Calculated properties

PBEsol+DMFT predicts that V<sub>2</sub>Zr<sub>4</sub>C<sub>3</sub>N<sub>3</sub> (P3m1, #156) has a largest long-lived d-shell local moment in the paramagnetic state of 0.966 μ_B and a largest instantaneous d-shell magnetic moment of 1.955 μ_B. PET-OMat-S (machine-learned potential) gives an Al<sub>Sn</sub> center in SnGa<sub>3</sub>Co<sub>4</sub> (R-3m, #166) (1 in every 4 substituted) a ΔE<sub>sub</sub> of -1.46 eV. DFT (LDA) predicts that a Ge<sub>Ga</sub> center in GaZn<sub>2</sub>AgSe<sub>4</sub> (Pm, #6) (1 in every 4 substituted) (remark: doubtful: it includes the strain energy of another functional's geometry) has a ΔE<sub>sub</sub> of 1.43 eV. BEEF-vdW gives a Va<sub>Sb</sub> (q = 0) center (site 3 of 3) in In<sub>4</sub>AsSb<sub>3</sub> (Pm, #6) (relative to the pure elements, supercell of 32 atoms) (remark: doubtful: it includes the strain energy of another functional's geometry) a formation energy of 1.21 eV. DFT (LDA) predicts that a Va<sub>Rb</sub> (q = 0) center in PdRb<sub>2</sub>Cl<sub>3</sub>I (Amm2, #38) (relative to the pure elements, supercell of 28 atoms) (remark: doubtful: it includes the strain energy of another functional's geometry) has a formation energy of 4.62 eV. DFT-PBEsol predicts that a Cu<sub>Au</sub> center (next to 7 Au and 3 In) in In<sub>3</sub>Au<sub>7</sub> (P-3c1, #165) (1 in every 42 substituted) has a ΔE<sub>sub</sub> of 0.12 eV. SOGGA gives a two-dimensional (2D) nanosheet of V<sub>2</sub>Se<sub>3</sub> (C2/m, #12) (1-layer slab) (remark: doubtful: the average over energy may be far from the value at the Fermi level itself, and can even change the other way) a DOS within ~0.2 eV of E<sub>F</sub> of 0.473 states/eV per atom. PBEsol+D3(BJ) gives the (11-20) facet of LaCsTe<sub>2</sub> (R3m, #160) (slab thickness = 9.3 Å) (remark: doubtful: it includes the strain energy of another functional's geometry) an E<sub>surf</sub> of 0.64 J/m2. PET-MAD-S 1.6 (machine-learned potential) predicts that the (001) facet of PtSbAs (P2<sub>1</sub>3, #198) (slab thickness = 6.2 Å) has an E<sub>surf</sub> of 0.96 J/m2. DFT-r2SCAN gives Ga<sub>3</sub>ZnY<sub>4</sub> (Pmm2, #25) a DOS within ~0.4 eV of E<sub>F</sub> of 0.808 states/eV per atom. DFT-PBEsol gives Ba2Sr2Ca3 (P-1) a bulk elastic modulus of 13 GPa. DFT-HSE06 predicts that Rh<sub>3</sub>Ta (R-3m, #166) has a V/N of 14.2 Å^3/atom. Experimentally, Rh3Ta (Pm-3m) has a volume of 14.38 Å³/atom (diffraction). DFT-r2SCAN gives a Hg<sub>Te</sub> (q = 0) center (site 4 of 6) in Zn<sub>2</sub>HgCd<sub>3</sub>Te<sub>6</sub> (P3m1, #156) (relative to the pure elements, supercell of 36 atoms) (remark: doubtful: it includes the strain energy of another functional's geometry) a formation energy of 3.08 eV. DFT-PBEsol predicts that a Zn<sub>Hg</sub> (q = 0) center (next to 3 Se and 1 Te) in Zn<sub>4</sub>Hg<sub>2</sub>SeTe<sub>5</sub> (P3m1, #156) (relative to the pure elements, supercell of 48 atoms) has a formation energy of -0.65 eV. DFT-HSE06 predicts that a Pd<sub>Pt</sub> center in PtTa (P4/nmm, #129) (1 in every 16 substituted) has a DOS within ~0.4 eV of E<sub>F</sub> of 0.350 states/eV per atom. WC predicts that Zr6MoRh(100) surface (I4/mmm, tetragonal) (11.6 Å film) (remark: doubtful: it includes the strain energy of another functional's geometry) has an E<sub>surf</sub> of 1.84 J/m2.